Formula & Space group & System & Functional & Remark & Result & measured \\
\hline
ScNb₂O₆ & P2₁/c & temperature: 300, grain: 50 & Boltzmann equation in r2SCAN & - & direction-averaged lattice contribution to the thermal conductivity at 300 K from Boltzmann transport theory at the r2SCAN level 3.49 W/mK; lowest directional κ_L at 300 K (r2SCAN, phonon BTE) 3.05 W/mK; κ_ph anisotropy ratio (max/min, 300 K, r2SCAN-BTE) 1.35; average relative linewidth ⟨Γ/ω⟩ at 300 K from the r2SCAN phonon Boltzmann equation 3.01 %; relative coherence contribution to the lattice thermal conductivity at 300 K (BTE, r2SCAN) 26.78 %; direction-averaged κ_L (r2SCAN, 300 K, 50 nm grains) 2.6 W/mK & - \\
InSI & I4₁/a & - & HSE06 & - & volume 41 Å^3/atom & - \\
CuFeO3 & C2/m & - & r2SCAN+U & - & maximum atomic magnetic moment μ_max 3.83 Bohr magnetons; saturation magnetization 0.00 T; FM stabilisation energy against the most favourable competing order -179 meV per magnetic atom & - \\
La₂Pt₄AlSi₃ & P4̄m2 & - & r2SCAN & - & bulk modulus B_0 148 GPa & - \\
AgInSeS & I2₁2₁2₁ & - & HSE06 & - & theoretical smallest valence-to-conduction band separation at the same k-point 1.22 eV & - \\
CrB-type ZrAl & - & - & G0W0@r2SCAN & - & excited-electron lifetime at 2 eV from one-shot GW 6.3 fs; electron IMFP at 2 eV (G0W0) 2.6 nm; electron IMFP at 5 eV (G0W0) 0.8 nm; G0W0 quasiparticle lifetime of holes 2 eV below the Fermi level 3.4 fs; inelastic scattering length of holes at 2 eV in the G0W0 approximation 1.3 nm & - \\
fluorite EuF₂ & - & temperature: 300 & Boltzmann equation in the hybrid HSE06 & without scattering by spins & average κ_L at 300 K (HSE06, BTE) 5.02 W/mK; smallest principal value of the HSE06 BTE lattice thermal conductivity tensor at 300 K 5.02 W/mK; κ_L,max/κ_L,min at 300 K (HSE06, BTE) 1.00 & - \\
Ti₃ON & C2/m & - & r2SCAN & - & G 96 GPa; E-modulus 249 GPa & - \\
SiSe & Cmcm & - & HSE06 & - & theoretical E_gap 0.6 eV & - \\
ZrMnSi₂ & Immm & (100) surface plane & PBEsol & - & work function Φ 4.1 eV & - \\
Fe2MnGe & Fm-3m & - & r2SCAN & - & maximum atomic magnetic moment μ_max 2.95 Bohr magnetons; saturation magnetization 0.00 T; magnitude of the spin polarisation of the Fermi-level density of states 0.00 %; FM stabilisation energy against the most favourable competing order -110 meV per magnetic atom & Fe2MnGe (hexagonal DO19, P63/mmc): saturation moment per atom = 1.212 μB (5 K, vibrating sample magnetometry) \\
La₇Nb₃W₄O₃₀ & P1̄ & - & HSE06 & - & theoretical E_gap 4.9 eV & - \\